Simulation summary

When Y2B3C in No. 44 is calculated with DFT (PBEsol), the calculated band gap is 0.00 eV. We ran r2SCAN+SOC on AgTl2GaF6 in No. 164 and found that its formation energy is -2.13 eV/atom. We ran DFT (r2SCAN) on Ti2Pt2S6TeSe in No. 8 (remark: doubtful: it includes the strain energy of another functional's geometry) and found that its formation energy is -0.90 eV/atom. We ran PET-OMAD-S (machine-learned potential) on Cd2TiSe2S2 in No. 42 and found that its shear modulus (Hill average) is 10.67 GPa, its Young's modulus (Hill average) is 27.74 GPa, its Poisson's ratio (Hill average) is 0.300, its longitudinal speed of sound in a polycrystal is 2.895 km/s, its transverse speed of sound in a polycrystal is 1.546 km/s and its elastic Debye temperature is 172.9 K. We ran TM on TiCrRu5Ir in No. 38 (under 8 GPa) and found that its volume is 13.3 Å³/atom. When V2GaC in R3m is calculated with DFT (r2SCAN), the volume is 11.7 Å³/atom. When silver aluminium selenide in No. 156 (uniaxial strain ∥ [1-100]: +1.5%) is calculated with hybrid DFT (HSE06), the lattice constant a is 3.759 Å, the lattice constant c is 7.127 Å, the density is 5.632 g/cm³, the mean distance to the nearest neighbour is 2.546 Å, the shortest distance from Al to its first shell of neighbours is 2.516 Å and the longest distance from Al to its first shell of neighbours is 2.664 Å. As measured, unstrained AgAlSe2 (chalcopyrite, I-42d) has a density of 5.07 g/cm³ (X-ray). We ran DFT (PBEsol) on ScAl2Ga2N5 in No. 160 (remark: doubtful) and found that its mean electron effective mass is 1.00 m_e. We ran DFT (PBEsol) on LaNbO4 in I41/a (+0.8% biaxial strain in the (001) plane) and found that its volume is 13.9 Å³/atom. In the lab, unstrained LaNbO4 (C2/c) shows a volume of 13.95 Å³/atom (diffraction). We ran SevenNet-0+D3(BJ) (machine-learned potential) on antifluorite magnesium silicide ((111) in-plane biaxial strain of +2%, no out-of-plane cell relaxation) and found that its lowest optical phonon at the zone centre (negative if imaginary) is 205.7 cm⁻¹. When Cs3KAu2P2 in No. 6 is calculated with DFT (PBEsol) (remark: doubtful), the mean electronic relative permittivity is 7.441 and the long-wavelength refractive index (mean over directions) is 2.728. We ran hybrid DFT (HSE06) on MoGeAs in P4/nmm (remark: doubtful: it includes the strain energy of another functional's geometry) and found that its formation energy is -0.04 eV/atom. When Fe2Zn2OTe3 in No. 21 is calculated with hybrid DFT (HSE06) (remark: doubtful: it relaxed to a cell whose proportions differ from the given one's by over 8%), the formation energy is -0.52 eV/atom. We ran DFT (r2SCAN) on CoAl2Cu in No. 123 and found that its volume is 12.2 Å³/atom. When Mg2Cd3S2Te3 in Imm2 is calculated with MACE-MPA-0 (machine-learned potential), the volume is 31.4 Å³/atom. We ran TM on Fr2Ga2Sb2O in C2/m and found that its calculated smallest direct gap is 0.590 eV. We ran DFT (r2SCAN) on beta-MoGe2 in I4/mmm and found that its volume is 15.0 Å³/atom. Measurements on MoGe2 (Pnma) find a volume of 15.65 Å³/atom (diffraction). When Au5In in R32 is calculated with PET-MAD-S 1.6 (machine-learned potential), the formation energy is -0.08 eV/atom. We ran TASK on Mg2In2Se5 in P-3m1 and found that its mean electron effective mass is 0.21 m_e. We ran DFT (r2SCAN) on Ba4CuAu in P2/m and found that its density is 5.425 g/cm³, its mean distance to the nearest neighbour is 3.405 Å, its mean distance from Cu to its 8 nearest neighbours is 3.407 Å and its mean distance from Au to its 8 nearest neighbours is 3.407 Å. We ran AFQMC on GaPGeS in P3m1 and found that its cohesive energy is 3.788 eV/atom. When YRu2P2 in No. 139 (sheared by +3.38% between the [100] and [001] axes) is calculated with r2SCAN-L, the density of states within about 0.2 eV of the Fermi level is 0.378 states/eV per atom. We ran hybrid DFT (HSE06) on MgCd4O5 in No. 87 (ε_biax = -1% in the (100) plane) and found that its volume is 12.2 Å³/atom. We ran DFT (PBEsol) on K2NaIrH6 in No. 225 ((110) in-plane biaxial strain of +1.6%, no out-of-plane cell relaxation) and found that its energy relative to the unstrained cell is 1.533 meV/atom and its mean in-plane stress, positive in tension is 1.156 GPa.